Calculated properties

* FeSe (space group P6_3/mmc), NSP calculation: DFT-LDA density of states within about 0.4 eV of the Fermi level 1.161 states/eV per atom
* V4AlSe8 (space group F-43m): GGA-PBE density of states within about 0.4 eV of the Fermi level 0.370 states/eV per atom, largest spin moment on one atom 1.274 μB
* Ta3Mo2CrN6 (space group P3m1), +1% biaxial strain in the (0001) plane, other dimensions held: r2SCAN meta-GGA density of states within about 0.4 eV of the Fermi level 0.434 states/eV per atom
* CrTaTe4 (space group P2/m), spins ferromagnetic: LDA (VWN) density of states within about 0.4 eV of the Fermi level 0.509 states/eV per atom, spin polarisation near the Fermi level 6.48 %, largest spin moment on one atom 2.569 μB
* TaNbW2O8 (space group Cmmm): DFT-LDA density of states within about 0.4 eV of the Fermi level 0.370 states/eV per atom
* Pb2SnNb3O9 (space group P-3m1): PBE+U density of states within about 0.4 eV of the Fermi level 0.362 states/eV per atom
* AuPdSn2 (space group P-31m), at 2 GPa: GGA-PBE (remark: doubtful) density of states within about 0.4 eV of the Fermi level 0.378 states/eV per atom
* orthorhombic SrRuO3, biaxially strained by +2.4% in the (100) plane: GGA-PBEsol density of states within about 0.4 eV of the Fermi level 0.841 states/eV per atom, energy relative to the unstrained cell 10.03 meV/atom, mean in-plane stress, positive in tension 5.889 GPa
* La4PbSb2 (space group I-42d), +2.4% biaxial strain in the (001) plane: RPBE (remark: doubtful: the average over energy may be far from the value at the Fermi level itself, and can even change the other way) density of states within about 0.4 eV of the Fermi level 0.820 states/eV per atom
* Ni (space group I4/mmm): TPSS (remark: doubtful) density of states within about 0.4 eV of the Fermi level 2.167 states/eV per atom
* CuAl2-type CrSb2, AFM, alternating (100) planes: GGA-PBE density of states within about 0.4 eV of the Fermi level 0.826 states/eV per atom, largest spin moment on one atom 1.954 μB [measured: CrSb2 (orthorhombic marcasite, Pnnm): ordered moment = 1.9 μB (for Cr, neutron diffraction)]
* Ta3NbIr8 (space group P3m1), on the lattice of Ta3NbCo8: DFT-LDA density of states within about 0.4 eV of the Fermi level 0.744 states/eV per atom
* Hf2Co12P7 (space group P-6), spin-polarized, FM: PW91 density of states within about 0.4 eV of the Fermi level 0.736 states/eV per atom, spin polarisation near the Fermi level -13.01 %, largest spin moment on one atom 0.622 μB
* ReWMoO9 (space group P2/m): RPBE density of states within about 0.4 eV of the Fermi level 0.127 states/eV per atom
* WSiC2 (space group P3m1), ordering with P3m1 symmetry, 38% of pairs unlike: r2SCAN meta-GGA density of states within about 0.4 eV of the Fermi level 0.354 states/eV per atom, energy relative to the P63mc order -71.75 meV/atom
* SnCd3Zn2O6 (space group P3m1): r2SCAN meta-GGA density of states within about 0.4 eV of the Fermi level 0.055 states/eV per atom
* ZrTiCu2 (space group Cm): GGA-PBEsol density of states within about 0.4 eV of the Fermi level 1.094 states/eV per atom, spin polarisation near the Fermi level 0.30 %, largest spin moment on one atom 0.252 μB
* CaMnCo10 (space group P6/mmm): rev-vdW-DF2 density of states within about 0.4 eV of the Fermi level 1.334 states/eV per atom, spin polarisation near the Fermi level -68.21 %, largest spin moment on one atom 3.767 μB
* ZrPtS2Se2 (space group P-3m1), +6.75% shear strain between [1-100] and [11-20]: PBE+D3(BJ) density of states within about 0.4 eV of the Fermi level 0.161 states/eV per atom, energy relative to the unstrained cell 16.40 meV/atom, shear stress 3.696 GPa
* BaSr2Nb3O9 (space group P4/mmm), biaxially strained by +2.4% in the (110) plane: r2SCAN meta-GGA density of states within about 0.4 eV of the Fermi level 0.253 states/eV per atom, mean in-plane stress, positive in tension 7.106 GPa
* TaWS4 (space group P-3m1), biaxially strained by +1.2% in the (0001) plane: PBE+D3(BJ) (remark: doubtful) density of states within about 0.4 eV of the Fermi level 0.321 states/eV per atom
* Ba2Mn2Sb2O (space group P6_3/mmc): GGA-PBE (remark: doubtful) density of states within about 0.4 eV of the Fermi level 0.342 states/eV per atom
* PdN6H12O4 (space group C2/m), biaxially strained by +2.4% in the (001) plane: rev-vdW-DF2 density of states within about 0.4 eV of the Fermi level 0.243 states/eV per atom, energy relative to the unstrained cell 0.357 meV/atom, mean in-plane stress, positive in tension 0.902 GPa
* Ti3C2Al (space group P6_3/mmc): GGA-PBEsol density of states within about 0.4 eV of the Fermi level 0.316 states/eV per atom
* LiCo6B4 (space group P-6m2), lattice fixed to that of LiCo6P4: GGA-PBEsol (remark: doubtful: a control may not isolate what it is meant to, or may not be quite as described) density of states within about 0.4 eV of the Fermi level 1.104 states/eV per atom
* Cu2SSe (space group P3m1), biaxially strained by -3% in the (100) plane: GGA-PBEsol density of states within about 0.4 eV of the Fermi level 0.335 states/eV per atom, energy relative to the unstrained cell 9.222 meV/atom, mean in-plane stress, positive in tension -2.803 GPa
* Be12Pt (space group I4/mmm), +2.25% strain along the [001] axis, no transverse cell relaxation: GGA-PBEsol density of states within about 0.4 eV of the Fermi level 0.155 states/eV per atom
* TaVO4 (space group Cmmm), spin-polarized, FM: GGA-PBE density of states within about 0.4 eV of the Fermi level 0.486 states/eV per atom, spin polarisation near the Fermi level 91.60 %, largest spin moment on one atom 1.755 μB
* WPO5 (space group Pnma), under uniaxial strain of +1% in the [010] direction: GGA-PBEsol (remark: doubtful) density of states within about 0.4 eV of the Fermi level 0.364 states/eV per atom
* TaSi2C3 (space group P3m1), biaxially strained by -0.5% in the (11-20) plane: GGA-PBE density of states within about 0.4 eV of the Fermi level 0.283 states/eV per atom, energy relative to the unstrained cell 0.872 meV/atom, mean in-plane stress, positive in tension -2.336 GPa
* Ta10Ge3Si3 (space group Fmm2): GGA-PBE density of states within about 0.4 eV of the Fermi level 0.506 states/eV per atom
* CeC3O6H3 (space group R3m), +1% biaxial strain in the (0001) plane: r2SCAN meta-GGA density of states within about 0.4 eV of the Fermi level 0.220 states/eV per atom, spin polarisation near the Fermi level 100 %, largest spin moment on one atom 0.965 μB